Within GGA-PBEsol, K2ScInO4 (space group P-6m2) is found to have an electron effective mass of 0.49 m_e. BaIrSiO6 (space group #149) ([0001]–[11-20] shear strain: +6.75%) was studied in GGA-PBEsol, where its density of states within about 0.2 eV of the Fermi level equals 0.609 states/eV per atom, its spin polarisation near the Fermi level equals 27.47 % and its largest spin moment on one atom equals 0.643 μB. Within HSE06 hybrid DFT, AgCuCl6 (space group #148) (remark: doubtful) is found to have a calculated smallest direct gap of 0.637 eV. Within HISS, TaCo2 (space group #227) (+1.5% isotropic strain within the (001) plane) is found to have a density of states within about 0.2 eV of the Fermi level of 0.610 states/eV per atom, a spin polarisation near the Fermi level of 25.50 % and a largest spin moment on one atom of 2.004 μB. Within GGA-PBEsol, Ta3Ti2W3 (space group Immm) is found to have a density of states within about 0.2 eV of the Fermi level of 1.081 states/eV per atom. CaNbS3 (space group #221) was studied in LDA+SOC, where its density of states within about 0.2 eV of the Fermi level equals 0.282 states/eV per atom. Ca3Cu2Cd2P4 (space group #164) was studied in PET-OMAD-S (machine-learned potential) (remark: without LO-TO splitting), where its highest zone-center phonon equals 284 cm-1. Within r2SCAN meta-GGA, Ag3AuS6 (space group #1) is found to have a density of 5.672 g/cm³, a mean distance to the nearest neighbour of 2.370 Å, a lattice constant a of 5.062 Å, a lattice constant b of 6.276 Å, a lattice constant c of 7.576 Å and a mean distance from the S site to its first shell of neighbours of 2.401 Å. FeNi (space group #166) was studied in WC, where its magnetic moment equals 1.54 μB/atom. When FeNi (alloy, Fm-3m) is measured, the saturation moment per atom is 1.64 μB (magnetic induction). Sn5Pb3Si2 (space group #44) was studied in PET-MAD-S 1.6 (machine-learned potential), where its formation energy equals 0.19 eV/atom. C6H4ClNO (space group P21) (+2% biaxial strain in the (100) plane, other dimensions held) was studied in rev-vdW-DF2, where its calculated band gap equals 0.69 eV. SrCdF4 (space group I41/a) was studied in SOGGA (remark: doubtful: it includes the strain energy of another functional's geometry), where its formation energy equals -3.00 eV/atom.